AlSbO4 (P21/c) was studied in B1WC, where its calculated smallest valence-to-conduction band gap at the same k-point equals 3.498 eV.
Ge2TeSe4S2 (C2) (-1% uniaxial strain along [010]) was studied in HSE06 (remark: doubtful), where its calculated smallest valence-to-conduction band gap at the same k-point equals 1.147 eV.
Within BLYP+D3(BJ), InAlN2 (R-3m) (at 10 GPa) is found to have a calculated smallest valence-to-conduction band gap at the same k-point of 2.539 eV. As measured, Al0.5In0.5N (alloy, wurtzite, P63mc) has an optical gap of 2.56 eV (film, sputtered on sapphire, degenerate n-type 10^20-10^21 cm-3, Burstein-Moss shifted).
Within GW (G0W0@r²SCAN), Ga2MgSiN4 (I-42m) (9 GPa) is found to have a calculated smallest valence-to-conduction band gap at the same k-point of 5.125 eV.
2H-GaP ((11-20) in-plane biaxial strain of -2.25%) was studied in GLLB-SC, where its calculated smallest valence-to-conduction band gap at the same k-point equals 1.924 eV. In experiments on GaP (wurtzite, P63mc), the band gap is 2.13 eV (nanostructure, 4 K).
ordered Cs1.5Rb0.5PdTe2 (C2) (1 GPa) was studied in LDA, where its calculated smallest valence-to-conduction band gap at the same k-point equals 0.908 eV.
Within HSEsol, rhombohedral NbKO3 (R3m) (uniaxial strain ε = +0.75% along [1-100]) (remark: doubtful: the cells may differ in a second way, such as a distortion that only some of them made, so their differences needn't come from the stated change) is found to have a calculated smallest valence-to-conduction band gap at the same k-point of 4.557 eV.
Within PBEsol, SnMg2O4 (Cmc2_1) is found to have a calculated smallest valence-to-conduction band gap at the same k-point of 2.676 eV.
4H-SiC (P6_3mc) was studied in r²SCAN0, where its calculated smallest valence-to-conduction band gap at the same k-point equals 5.405 eV. When SiC (3C, F-43m) is measured, the smallest direct gap is 6.0 eV (298 K).
AgPS (Pnma) ((001) in-plane biaxial strain of +2.4%) was studied in HSE06, where its calculated smallest valence-to-conduction band gap at the same k-point equals 0.870 eV, its strain energy E_s equals 5.722 meV atom⁻¹ and its average in-plane normal stress (+ tensile, − compressive) equals 1.752 GPa.
HfO2 (Pca2_1) (uniaxial strain ε = -1.5% along [001]) was studied in vdW-DF3-opt2, where its calculated smallest valence-to-conduction band gap at the same k-point equals 4.638 eV. In experiments on unstrained HfO2 (phase not stated), the smallest direct gap is 5.9 eV.
Bi2O2Se (I4/mmm) (at 2.5 GPa) was studied in GLLB-SC, where its calculated smallest valence-to-conduction band gap at the same k-point equals 2.491 eV.
Within r2SCAN, Cd2SiO4 (I-42d) (lattice parameters set to Zn2SiO4 values) is found to have a calculated smallest valence-to-conduction band gap at the same k-point of 2.300 eV.
Within TPSSh, TiGeO4 (Cmmm) (15 GPa) is found to have a calculated smallest valence-to-conduction band gap at the same k-point of 2.396 eV.
CsAu3Se2 (P-3m1) was studied in PBEsol, where its calculated smallest valence-to-conduction band gap at the same k-point equals 1.859 eV.
ordered Mo0.5W0.5Se1.75S0.25 (Cm) was studied in r²SCAN+D3(BJ), where its calculated smallest valence-to-conduction band gap at the same k-point equals 1.208 eV.